Q: What does DFT-PBEsol give for CuBa (Cmcm)?
A: The mean density of states in a window of roughly ±0.2 eV centred on E_F is 0.681 states/eV per atom, the average Fermi velocity is 4.180 10⁵ m/s, the isotropically averaged Drude plasma energy is 3.526 eV and the direction-averaged resistivity scaling figure of merit (ρ_0λ) is 19.33 10⁻¹⁶ Ω m².

Task: estimate the MN15-L result for Mg2SrAs2 (I4/mmm).
Answer: calculated band gap E_g 0.69 eV

Task: estimate the r²SCAN+SOC result for In2AuAg3La2Mg2 (C2).
Answer: E_f -0.44 eV per atom

Task: estimate the DFT-PBEsol result for Al2Ga2Cd3ZnCa2 (C2).
Answer: polycrystalline longitudinal sound velocity 4.319 km/s, S-wave velocity of the polycrystalline material 2.355 km/s and elastic Debye temperature θ_D 283.6 K

Q: What does DFT-r2SCAN give for RbCsO2 (C222_1)?
A: The one-third of the trace of the high-frequency dielectric tensor is 2.831 and the directionally averaged long-wavelength refractive index is 1.683.

Measurements on SiO2 (P42/mnm) find an optical gap of 8.75 eV (single crystal, 290 K, optical absorption threshold).
Task: estimate the DD-PBE0 result for fluorite-type SiO2.
Answer: calculated min. direct gap 4.120 eV

Task: estimate the r²SCAN+D3(BJ) result for wolframite-type TaScO4 (remark: without LO-TO splitting).
Answer: highest-frequency Γ mode without LO–TO splitting 837 1/cm

Task: estimate the MACE-MPA-0 (machine-learned potential) result for Cu2AgAsO4 (I-42m) (remark: doubtful: it relaxed to a cell whose proportions differ from the given one's by over 8%).
Answer: volume per atom 13.3 A^3/atom

Q: What does DD-r²SCANH give for PdCsCl3 (C2/m)?
A: The calculated band gap E_g is 5.25 eV.

Q: What does optB88-vdW give for Sc4Se5S (Pm) (remark: doubtful: it includes the strain energy of another functional's geometry)?
A: The E_f is -1.83 eV per atom.

Q: What does DFT-r2SCAN give for Zn2MgS3 (P3m1) (on the lattice of MgCd2S3) (remark: without LO-TO splitting)?
A: The highest-frequency Γ mode without LO–TO splitting is 328 1/cm.

Task: estimate the DFT-PBEsol result for InAl4N3As2 (I-4m2).
Answer: E_f -0.64 eV per atom

Task: estimate the DFT-PBEsol result for Sr2Ag2LiNaS4 (Cm).
Answer: directionally averaged hole effective mass (harmonic mean) 0.509 m₀, arithmetic mean of the Voigt and Reuss shear moduli 29.26 GPa, Hill-averaged Young's modulus 74.31 GPa, max. Γ phonon freq. (computed cell) 318.3 1/cm, formation energy referenced to the Cm phases of NaLi3Sr2S4 and NaAg3Sr2S4 -11.24 meV per atom and Hill-averaged Poisson ratio 0.270

Q: What does SevenNet-l3i5 (machine-learned potential) give for Hf5Cd (P4/mmm)?
A: The softest optical mode frequency at q = 0 (negative if unstable) is 38.99 1/cm.

Q: What does EAM (force field) give for W2Ta5 (R-3m)?
A: The volume per atom is 17.3 A^3/atom.

Q: What does MACE-MPA-0 (machine-learned potential) give for MoW4Nb (C2/m) (+3% uniaxial strain along [010], other dimensions held) (remark: without LO-TO splitting)?
A: The highest-frequency Γ mode without LO–TO splitting is 241 1/cm.

Q: What does DFT-PBEsol give for AgPtCaSr (C2)?
A: The mean density of states in a window of roughly ±0.4 eV centred on E_F is 0.425 states/eV per atom and the max. Γ phonon freq. (computed cell) is 185.3 1/cm.

Q: What does DFT-PBEsol give for Ag2LiAsTe4 (I-4)?
A: The arithmetic mean of the Voigt and Reuss shear moduli is 6.60 GPa, the Hill-averaged Young's modulus is 18.66 GPa, the C11 is 45.22 GPa, the C12 is 34.61 GPa, the C13 is 31.72 GPa and the C33 is 40.42 GPa.

Task: estimate the DFT-HSE06 result for PtNa2Se2 (Cmc2_1) (+1.2% uniaxial strain along [010]).
Answer: calculated band gap E_g 1.85 eV

Task: estimate the DFT-r2SCAN result for HgMnSe2 (R-3m).
Answer: net spin moment 0.75 μB/atom

Q: What does r²SCAN+D3(BJ) give for MgPtO3 (Cmcm)?
A: The effective mass of electrons is 1.23 m₀.

Q: What does PET-MAD-S 1.6+D3(BJ) (machine-learned potential) give for Sn3N4 (Pnma)?
A: The volume per atom is 12.6 A^3/atom.

Task: estimate the HSE12 result for Nb3Ta2TiC3 (R3).
Answer: volume per atom 13.6 A^3/atom

Q: What does DFT-r2SCAN give for W2N (Pnnm) (on the lattice of Nb2N)?
A: The mean density of states in a window of roughly ±0.2 eV centred on E_F is 0.531 states/eV per atom, the isotropically averaged Drude plasma energy is 4.889 eV and the direction-averaged resistivity scaling figure of merit (ρ_0λ) is 10.68 10⁻¹⁶ Ω m².